Q: What does mBEEF give for the Co3Ni (111) surface (space group Pm-3m) (d_slab = 8.0 Å)?
A: The net moment is 1.5 μB/atom.

Task: estimate the SOGGA result for Sn substituting for V (12-fold site) in LaVOSe2 (space group C2/m) (1 in 6) (remark: doubtful: it includes the strain energy of another functional's geometry).
Answer: substitution energy 1.4 eV

Task: estimate the HSE06 result for NbRhNi (space group Amm2).
Answer: energy of formation -0.4 eV/atom

Task: estimate the r2SCAN result for HfRe3S4Te4 (space group R3m).
Answer: lattice constant a 7.046 Å and lattice constant c 19.41 Å

Task: estimate the HSE06 result for the point defect Zr_{Ti} in a sheet of TiS2 (site fraction 1/12).
Answer: computed widest gap near the Fermi level 0.619 eV and computed gap between filled and empty levels 0.619 eV

Q: What does r2SCAN give for a neutral Hf vacancy (site 1 of 5) in Hf12ZrAl3 (space group P4/mmm) (32-atom cell)?
A: The mean outward shift of the defect site's first shell of neighbours is -0.006 Å and the largest shift of a host atom is 0.046 Å.

Task: estimate the PBEsol result for Ca8SnPbO10 (space group P4).
Answer: energy of mixing from Ca4PbO5 and Ca4SnO5 in the I4 structure 1.117 meV/atom

Q: What does optB88-vdW give for the neutral point defect Cu_{i} in HfSTe (space group P21/m) (24-atom supercell, referenced to the pure elements) (remark: doubtful: it includes the strain energy of another functional's geometry)?
A: The defect formation energy is 0.7 eV.

Task: estimate the r2SCAN+D3(BJ) result for the BaTiV2O8 (10-10) surface (space group P-3m1) (d_slab = 9.5 Å).
Answer: electron affinity 4.8 eV

Task: estimate the r2SCAN result for the RbKSc2As2O (100) surface (space group I4mm) (d_slab = 4.3 Å).
Answer: ionization energy 2.3 eV

Task: estimate the vdW-DF3-opt2 result for the point defect S_{B} in BaIrRhB2 (space group I-4m2) (site fraction 1/10).
Answer: substitution energy -0.8 eV

Q: What does rVV10 give for FeRhSe2 (space group P-4m2)?
A: The bulk modulus is 46 GPa.

Task: estimate the r2SCAN result for orthorhombic SrCuO2.
Answer: lattice constant a 3.597 Å, lattice constant b 16.18 Å and lattice constant c 3.918 Å
When it is measured, a = 3.574, b = 16.332, c = 3.911 Å (orthorhombic, zigzag Cu-O chains, powder X-ray diffraction, on the paper's own axes).

Task: estimate the HSE06 result for the Fe3Co2 (001) surface (space group I4/mmm) (d_slab = 21.1 Å).
Answer: work function 3.5 eV

Task: estimate the WC result for the neutral point defect V_{Te} (next to 4 Zn) in Cd4Zn4S5Te3 (space group P3m1) (48-atom supercell, referenced to the pure elements) (remark: doubtful: it includes the strain energy of another functional's geometry).
Answer: defect formation energy 3.1 eV

Q: What does optB86b-vdW give for GaAl2P3 (space group Cmc21) (remark: doubtful: it includes the strain energy of another functional's geometry)?
A: The energy of formation is -0.6 eV/atom.